DFT results

strained cells' levels (r2SCAN, without spin-orbit coupling) gives Ge1 O3 Sr1 (Pm-3m, no. 221) (temperature: 300, bands: hse06, carriers: electrons, doping: 19) a deformation potential Ξ of the conduction band of 12.0 eV.

r²SCAN gives GaTi3Ge3TaO16 (Cmmm) a calculated band-gap energy of 2.25 eV.

r²SCAN predicts that C2 Li1 Si1 (P-4n2, no. 118) has a net spin moment of 0.00 μB/atom.

r2SCAN+U predicts that Al1 O6 V1 W1 (P42nm, no. 102) (remark: the magnetic order is undecided) has a maximum on-site magnetic moment of 1.51 μB, a magnetization of 0.26 T and an energy of the lowest non-ferromagnetic order relative to the ferromagnetic state of 0.0 meV per magnetic atom.

GGA-PBEsol predicts that N4 Tb5 Y1 (P-3m1, no. 164) (remark: 4f levels left out) has a calculated band-gap energy of 0.00 eV.

r²SCAN gives the (110) face of Ir1 Si1 V6 (Pm-3, no. 200) a work function of 4.13 eV.

r²SCAN gives Zr4NbN5 (I4/m) a formation energy of -1.78 eV per atom.

r2SCAN+U gives Cu2 O7 V2 (P-1, no. 2) a mass density of 4.22 g/cm^3 and a ΔE vs. competing phases of 6 meV atom⁻¹. Experimentally, Cu2 O7 V2 (β (ziesite), C2/c) has a density of 3.869 g/cm³ (calculated from X-ray cell).

r²SCAN gives C6 Ca3 Ga4 (P6/mmm, no. 191) (spin-orbit: if heavy) a phonon-limited resistivity at 300 K along the most conductive direction (r2SCAN, with any spin-orbit correction) of 10.98 micro-ohm cm, a resistivity along the most resistive direction divided by that along the least resistive (r²SCAN, any spin-orbit correction included) of 9.23, a ρ_ph(77 K) from Ziman's formula (r2SCAN, with any SOC correction) of 2.38 micro-ohm cm, a r2SCAN phonon-limited temperature coefficient of resistivity α at 300 K with any correction for spin-orbit coupling of 0.414 % per K, a Drude momentum relaxation time of electrons at 300 K in r2SCAN, with any spin-orbit coupling correction included of 23.5 fs and a Drude plasma frequency from r2SCAN, SOC-corrected where applicable of 3.65 eV.

r²SCAN gives Ba1 Ho2 Ni1 O5 (Immm, no. 71) (remark: 4f moments left out) a net spin moment of 0.00 μB/atom.

Boltzmann equation in r2SCAN+rVV10 predicts that Be4 Cd1 Se5 (I-4m2, no. 119) (temperature: 300) has a r2SCAN BTE lattice thermal conductivity at 300 K, averaged over x, y and z of 13.35 W m-1 K-1, a smallest principal value of the lattice thermal conductivity tensor at 300 K from r²SCAN with van der Waals interactions of 5.39 W m-1 K-1, a κ_L,max/κ_L,min (r2SCAN+vdW, 300 K) of 3.2, an average frequency-normalised phonon broadening at 300 K from r2SCAN including dispersion interactions of 0.6 % and an off-diagonal share of the lattice thermal conductivity at 300 K from r2SCAN Boltzmann transport of 0.76 %.

r²SCAN predicts that Re14 Ru1 W1 (P-6m2, no. 187) has a compression modulus of 376 GPa.

r²SCAN gives Bi1 S3 Sb1 (R3m, no. 160) a modulus of rigidity (G) of 15 GPa and a Young's modulus of elasticity of 37 GPa.

HSE predicts that Cl2 Cs1 Ga1 O1 (Pbcm, no. 57) has a net spin moment of 0.00 μB/atom.

r²SCAN gives F6 Ge1 Hg1 (P42/m, no. 84) a mass density of 6.62 g/cm^3, a ΔE vs. competing phases of 36 meV atom⁻¹ and an E_coh per atom of 3.44 eV per atom.

r²SCAN gives MgZnO2 (P-6m2) a compression modulus of 149 GPa.

a photodiode's simulation (drift-diffusion, with HSE06's gap and AMSET on r2SCAN's bands) predicts that Ca6 Ge1 S12 Sn2 Sr3 (Pmm2, no. 25) has a photodiode cut-off frequency of 8.28 GHz, a bandwidth-efficiency product (BEP) of 8.09 GHz, a photodiode saturation current density of 1939.7 A/cm² and a quantum efficiency under 580 nm illumination of 98 %.

r2SCAN+rVV10 predicts that Be1 S3 Si1 (I-42d, no. 122) has a V/N of 17.9 Å³ per atom.

r2SCAN, of the electrons alone, at long wavelengths predicts that Ca2GaAlO5 (Ima2) has a double refraction of 0.054 and an index of refraction of 1.850.

HSE gives O2 S1 (Aea2, no. 41) a calculated direct gap E_g^dir of 4.87 eV.

a fit to the RPA's screening (on r2SCAN's bands) gives Al1 Cu2 Ga1 Se4 (I-42m, no. 121) a screening wave vector of 1.22 Å⁻¹.

Boltzmann equation in r2SCAN+U, with Mg's mass set to 50.9 predicts that MgV2O3 (P-3m1) (temperature: 300, mass of: Mg, mass: 50.9) has a mean relative phonon linewidth at 300 K (BTE, r2SCAN+U, one element's mass changed) of 0.82 %, a relative coherence contribution to the lattice thermal conductivity at 300 K (BTE, r2SCAN+U, mass of one element modified) of 0.80 %, a 4ph share of the total scattering rate of heat-carrying phonons at 300 K (r2SCAN+U phonon BTE, mass substitution on one element) of 7.8 % and a Λ_50 at 300 K (phonon BTE, r2SCAN+U, mass of one element changed) of 47.2 nm.

HSE predicts that Ca1 Lu1 Na1 O6 Zn3 (P212121, no. 19) has a calculated band-gap energy of 3.53 eV.

isotropic Eliashberg theory in r2SCAN gives Ge1 P3 (R-3m, no. 166) (spin-orbit: if heavy) a T_c (isotropic Migdal–Eliashberg) of 0.2 K.

GGA-PBEsol gives Hf1 N2 Zr1 (R-3m, no. 166) a resistivity of a square wire of width 8 nm at 300 K of 20.8 micro-ohm cm.

r²SCAN gives Ba1 Ca1 Ga1 Na1 S4 (I-4, no. 82) a mass density of 3.24 g/cm^3 and an E_coh per atom of 4.18 eV per atom.

G0W0@r2SCAN predicts that Cu6 Mg2 Si3 (Ibam, no. 72) (start: r²SCAN) has a τ_e at 2 eV (G₀W₀) of 12.5 fs, a G₀W₀ IMFP for 2 eV electrons of 7.2 nm, a G0W0 quasiparticle lifetime of holes 2 eV below the Fermi level of 17.9 fs, a hole IMFP at 2 eV (G0W0) of 2.9 nm and a G₀W₀ IMFP for 5 eV electrons of 1.7 nm.

phonons alone in r2SCAN, at 300 K predicts that Sc3CoC4 (Immm) (spin-orbit: if heavy) has a r2SCAN electron-phonon resistivity at 300 K, SOC-corrected where applicable of 40.89 micro-ohm cm and an electron mean free path λ at 300 K (r2SCAN, with any SOC correction) of 5.6 nm.

r²SCAN gives Sb2O3 (Iba2) (no spin) a V/N of 17.4 Å³ per atom. In experiments on Sb2O3 (Fd-3m), the volume is 17.34 Å³/atom (diffraction).

HSE predicts that 2H-AlN (temperature: 300) has a component of the lattice thermal conductivity tensor along c at 300 K (DFT-HSE06, BTE) of 312.25 W m-1 K-1. Measurements on it find a thermal conductivity of 260 W/(m K) (ceramic, >99.8% purity).

isotropic Eliashberg theory in r2SCAN predicts that Sc1 Zr2 (Cmcm, no. 63) has a T_c (isotropic Migdal–Eliashberg) of 0.5 K.

r²SCAN predicts that Li2YScCO2 (R3m) has a mass density of 3.99 g/cm^3, a ΔE vs. competing phases of 56 meV atom⁻¹ and an E_coh per atom of 5.48 eV per atom.